First-principles data

r2SCAN gives Al$_{32}$FMg$_{16}$Sc$_{16}$ in Fmmm, no. 69 (without spin polarization) a mean atomic volume of 18.5 Å^3/atom. the RPA on formation and cohesion (on r2SCAN's orbitals) gives rock-salt zirconium mononitride in Fm$\bar{3}$m, no. 225 (remark: from hcp Zr) a RPA formation energy of -1.85 eV/atom. In the lab, it shows a formation enthalpy of -367.8 kJ/mol (powder, combustion calorimetry). r2SCAN+rVV10 predicts that Br$_{6}$Pb$_{5}$S$_{2}$ in C2/m, no. 12 has a magnetic moment of 0.00 Bohr magnetons per atom. r2SCAN predicts that an ordered Hf$_{0.5}$Zr$_{0.5}$Tc(110) slab in Fm$\bar{3}$m, no. 225 has a r²SCAN adsorption energy E$_{ads}$ of molecularly adsorbed H$_{2}$O of -0.69 eV. r2SCAN+rVV10 gives N$_{3}$ScY$_{2}$ in P$\bar{3}$m1, no. 164 a shear modulus G of 137 GPa and a modulus of elasticity of 329 GPa. r2SCAN predicts that Co$_{2}$Sn$_{3}$ in C2/c, no. 15 has a shear modulus G of 45 GPa and a modulus of elasticity of 116 GPa. G₀W₀@r2SCAN (with r2SCAN's spin-orbit coupling added) predicts that BaCaSn in Pnma, no. 62 has a calculated E$_{g}$^dir (G0W0+SOC) of 0.75 eV and a calculated difference between the direct and fundamental band gaps (G0W0+SOC) of 0.06 eV. the study of a defect (r2SCAN, against HSE06's band edges) gives interstitial H in Ru2Si3 in Pbcn an E$_{f}$(defect) at E$_{F}$ = (E$_{V}$ + E$_{C}$)/2 for the most favorable chemical potentials of 1.18 eV.